Computed values

Formula  Symmetry  System  experiment  Method  Result
SrB4O7  C2  -  SrB4O7 (Pmn21): refractive index 1.734 (at 589 nm, least principal value)  r2SCAN, of the electrons alone  refraction index 1.739; birefringence 0.012
Sr2CaBr6  R-3  -  -  hybrid DFT (HSE06)  calculated energy gap 5.59 eV
hafnium trisulfide (HfS₃)  P6₃/mmc  -  HfS3 (P21/m): density 5.7 g/cm³  r2SCAN+rVV10  mass density 5.21 g/cm3; energy relative to the most stable decomposition products 685 meV/atom; E_coh 4.69 eV/atom; electronic DOS g(E_F) 0.88 per eV per atom
FeVO₃  P6₃/mmc  -  FeVO3 (phase not stated): saturation moment per atom 0.03 μB (4.2 K, at 11 kG, weak net moment, vibrating coil magnetometer)  r2SCAN+rVV10  total magnetic moment per atom 0.00 Bohr magnetons per atom
SrNb₂O₄  Pmc2₁  -  -  DFT-PBE  total magnetic moment per atom 0.00 Bohr magnetons per atom
zinc-blende calcium telluride  -  -  -  hybrid DFT (HSE06)  calculated E_g (direct) 3.97 eV
LiFe₅Pd₂N₂  I4/mmm  -  -  DFT (r2SCAN)  total magnetic moment per atom 1.49 Bohr magnetons per atom
Mg₂Co₁₂P₇  P6̄  -  -  DFT (r2SCAN)  total magnetic moment per atom 0.19 Bohr magnetons per atom
CsHgCoF₆  I4̄m2  -  -  r2SCAN+U  volume per atom 17.3 A^3/atom
Tl₂GeS₃  P1̄  -  density 5.66 g/cm³ (triclinic, directly measured density)  r2SCAN+rVV10  mass density 6.06 g/cm3; energy relative to the most stable decomposition products -7 meV/atom; E_coh 3.50 eV/atom
RbLaTc2O6  P4/mmm  -  -  DFT (r2SCAN)  largest atom-resolved magnetic moment 1.40 μB; net magnetization 0.00 T; energy of the lowest non-ferromagnetic order relative to the ferromagnetic state -380.9 meV per magnetic atom
TlCuMn₂Se₃  Cmme  -  -  DFT (r2SCAN)  spin polarisation of the current along its most favourable direction 0.0 %; largest altermagnetic band splitting 0.00 eV; average altermagnetic spin splitting 0.000 eV; energy gain of the most stable altermagnetic configuration over the lowest non-altermagnetic one -12.6 meV per magnetic atom
AgVP2S6  P2/c  -  -  DFT (r2SCAN)  largest atom-resolved magnetic moment 1.65 μB; net magnetization 0.00 T
TiNb₃Re₄C₂  P4mm  ISPIN = 1  -  DFT (r2SCAN)  heat of formation -0.42 eV/atom
H₂BrClO₅  Cm  -  -  r2SCAN+D4  heat of formation -0.04 eV/atom
Zr₃GeO₈  I4̄2m  -  -  hybrid DFT (HSE06)  calculated E_g (direct) 5.93 eV
Co₂WCl₇  P2/c  -  -  r2SCAN+U+rVV10  mass density 3.49 g/cm3
Sr2Ni3CuP4  P-4m2  no spin  -  DFT (r2SCAN)  volume per atom 16.9 A^3/atom
Rb3NaPd2H4  P21/m  -  -  hybrid DFT (HSE06)  calculated energy gap 1.10 eV
cubic perovskite lead titanate  -  -  -  HSE06 with spin-orbit coupling  calculated energy gap 2.69 eV
TlLuMg₃S₅  P2/m  -  -  HSE06 with spin-orbit coupling  calculated energy gap 1.92 eV
Li₂N₃  Pm3̄  -  -  DFT (r2SCAN)  volume per atom 12.0 A^3/atom
Rb₄RhO₄  I4/m  -  -  PBE0  E_g (PBE0) 3.29 eV
BaCo₃Al₂O₇  Cm  -  -  r2SCAN+U  heat of formation -2.32 eV/atom
NaAgAl₂Te₄  I4̄  -  -  r2SCAN+rVV10  mass density 4.53 g/cm3; energy relative to the most stable decomposition products 30 meV/atom; E_coh 3.30 eV/atom
Cs₂BaXeO₆  Fm3̄m  -  -  DFT (r2SCAN)  mass density 5.72 g/cm3; E_coh 3.01 eV/atom
CdCl2-type cobalt chloride  -  -  optical gap 3.35 eV (single crystal, charge-transfer absorption edge)  PBE0  E_g (PBE0) 5.03 eV
CuVO3  R32  -  -  DFT-PBE  calculated E_g (direct) 1.58 eV
Tc₂OsC  P6̄m2  -  -  DFT-PBE  total magnetic moment per atom 0.00 Bohr magnetons per atom
Li₂RaZnAs₂  P3m1  -  -  hybrid DFT (HSE06)  calculated energy gap 0.74 eV
Ti2IrAu  Fm-3m  -  -  DFT (r2SCAN)  total magnetic moment per atom 0.00 Bohr magnetons per atom
BaCuNbSe₄  C2  -  -  r2SCAN+rVV10  total magnetic moment per atom 0.00 Bohr magnetons per atom